Within r²SCAN, cadmium metagermanate ilmenite in No. 148 is found to have a density of 6.83 g/cm³, an energy above competing phases of 12 meV/atom and a cohesive energy of 4.33 eV/atom. Measurements on CdGeO3 (diopside type, C2/c) find a density of 5.7 g/cm³ (direct density measurement).
tetragonal TbB₂C₂ in No. 127 was studied in r²SCAN, where its volume equals 10.3 Å³ per atom. When it is measured, the volume is 10.29 Å³/atom (diffraction).
Within PBEsol, trigonal Cd₈Si₂₅C₂₅ in No. 156 is found to have an energy of formation of -0.20 eV per atom.
Within r²SCAN, rhombohedral Hg₆AsO₇B in No. 146 is found to have an energy of formation of -0.91 eV per atom.
orthorhombic lithium metaborate in No. 29 was studied in HSE06, where its theoretical least direct gap equals 10.24 eV. When LiBO2 (P21/c) is measured, the optical gap is 7.56 eV (vacuum-UV transmission cutoff).
orthorhombic PdTeS in No. 29 was studied in r²SCAN, where its energy of formation equals -0.31 eV per atom.
Within r²SCAN, monoclinic Nb₉O₂₅P in No. 5 is found to have a density of 4.48 g/cm³, an energy above competing phases of -8 meV/atom and a cohesive energy of 6.64 eV/atom.
Within PBEsol, harmonic, hexagonal Co₃PuB₂ in No. 191 is found to have a lowest optical phonon at Γ (negative if imaginary) by PBEsol of 120 cm⁻¹, a highest phonon at Γ without the LO shift by PBEsol of 656 cm⁻¹, a lowest phonon among the waves that double the cell (negative if imaginary) by PBEsol of 42 cm⁻¹, a most imaginary phonon (negative, or 0 if there is none) by PBEsol of 0 cm⁻¹, a top of the phonon spectrum by PBEsol of 716 cm⁻¹ and a mean phonon frequency by PBEsol of 294 cm⁻¹.